TaSbV2O10 (space group P4, No. 75), (001) biaxial strain, ε = -1.6% by DFT-PBEsol → theoretical bandgap energy 1.58 eV
tungsten gallium nitride (W3GaN) (space group Pm-3m, No. 221) by DFT-PBE → theoretical bandgap energy 0.00 eV
CaMnO3 (space group Pnma), spins alternating (001) planes by DFT-r2SCAN (remark: doubtful) → theoretical bandgap energy 1.08 eV [experimental value: CaMnO3 (Pnma): optical gap = 1.55 eV (at room temperature, from the onset of optical conductivity)]
CdZnCl4 (space group P2/m) by DFT (LDA) → theoretical bandgap energy 3.35 eV
chromium iron oxide (CrFeO3) (space group R32, No. 155), (11-20) biaxial strain, ε = +1.5% by DFT-PBE → theoretical bandgap energy 0.46 eV [experimental value: unstrained CrFeO3 (alloy, R-3c): band gap = 1.67 eV (diffuse reflectance at room temperature)]
Ge2ScGaTe5 (space group P3m1, No. 156) by DFT-HSE06 → theoretical bandgap energy 0.00 eV
ordered InSe0.75S0.25 (space group P3m1, No. 156), uniaxial strain ε = +0.5% along [1-100] by PBE+D3 → theoretical bandgap energy 0.36 eV
potassium zinc selenide (K6ZnSe4) (space group P63mc, No. 186), under 0.5 GPa by mBJ → theoretical bandgap energy 3.98 eV